Computed values

1. alpha-BeCl2 (space group Ibam, #72), biaxially strained by +2.4% in the (001) plane: DFT (LDA) directionally averaged hole effective mass (harmonic mean) 2.824 m₀, E_strain 1.630 meV/atom, mean biaxial stress (tension positive) 0.481 GPa
2. Co3Ge2SiTi3 (space group P-6, #174): MACE-MPA-0 (machine-learned potential) average volume per atom 14 Å3/atom
3. ordered ZrSe1.5Te0.5 (space group Cm, #8), biaxially strained by -0.5% in the (100) plane: PBE+D3(BJ) (remark: doubtful) mean density of states in a window of roughly ±0.2 eV centred on EF 0.162 states/eV per atom
4. F2In2MgN2 (space group F-43m, #216): PW91 calculated band-gap energy 0.0 eV
5. B2 CoTi (space group Pm-3m, #221): LDA (VWN) (remark: doubtful) mean density of states in a window of roughly ±0.2 eV centred on EF 1.427 states/eV per atom, average electron speed at the Fermi level 3.063 10⁵ m/s
6. ordered Sr0.5Ba0.5HfO3 (space group P4/mmm, #123): DFT-PBE formation enthalpy -3.4 eV/atom
7. HfNSiZr (space group R3m, #160): DFT-PBEsol mean density of states in a window of roughly ±0.2 eV centred on EF 0.446 states/eV per atom, average electron speed at the Fermi level 5.846 10⁵ m/s
8. HfSSe (space group P3m1, #156), +4.5% shear deformation between [0001] and [1-100]: rev-vdW-DF2 E_strain 1.545 meV/atom, σ_shear 0.440 GPa
9. C2TaZr (space group P4/mmm, #123): DFT (r2SCAN) formation enthalpy -0.9 eV/atom
10. CdO4Sn3, 2D form, same cell size and shape as Sn3ZnO4: DFT-PBE calculated Eg (direct) 1.462 eV
11. NbO4Y (space group P-4m2, #115), pressurized to 15 GPa: DFT (r2SCAN) (remark: doubtful) me* 0.66 m₀
12. GaLiO2 (space group P6_3/mmc, #194): DFT-PBE calculated Eg (direct) 2.813 eV [measured: GaLiO2 (Pna21): band gap 5.2 eV]
13. ordered CuIn0.5Al0.5S2 (space group I-4, #82): SevenNet-l3i5 (machine-learned potential) formation enthalpy -0.7 eV/atom
14. D019 Al3Y: DFT-PBEsol calculated band-gap energy 0.0 eV
15. IrTaTe4 (space group Pmn2_1, #31), biaxially strained by +2% in the (001) plane: MACE-MPA-0+D3(BJ) (machine-learned potential) average volume per atom 26 Å3/atom
16. MgAg (space group R-3m): DFT-PBE average volume per atom 19 Å3/atom [measured: MgAg (Pm-3m): volume 18.00 Å³/atom (diffraction)]
17. InGaAl2N4 (space group P-42m), +0.5% biaxial strain in the (001) plane: DFT-PBEsol out-of-plane strain ε⊥ for the (001) orientation -0.593 %
18. Co2LaN4Ta (space group I-4m2, #119), pressurized to 6 GPa: WC average volume per atom 12 Å3/atom
19. AuIn2Sb3 (space group P-3m1, #164), same cell size and shape as In2GaSb3: DFT-PBEsol mean density of states in a window of roughly ±0.2 eV centred on EF 0.528 states/eV per atom
20. ordered Ba0.5Sr0.5TiO3 (space group Amm2, #38): SevenNet-0 (machine-learned potential) average volume per atom 13 Å3/atom
21. GeSb2Te4 (space group I-4m2): DFT-PBEsol cell parameter a 6.002 Å, c 11.85 Å, density ρ 6.431 g/cm3, ⟨dNN⟩ 2.961 Å [measured: GeSb2Te4 (stable, layered, R-3m): density 6.467 g/cm³ (calculated from lattice parameters)]
22. Cs2F6NiTl (space group Fm-3m, #225), pressurized to 15 GPa: PET-OMat-S (machine-learned potential) average volume per atom 15 Å3/atom
23. Hf6Mo4NiZr3 (space group P6_3/mmc, #194): DFT-PBE cell parameter a 8.734 Å, c 8.416 Å
24. HfO2 (space group P42/nmc), -2% uniaxial strain along [001]: DFT-PBE (remark: without LO-TO splitting) highest optical phonon frequency at Γ 663 cm-1 [measured: unstrained HfO2 (P21/c): highest zone-centre phonon 773 cm⁻¹ (Raman scattering)]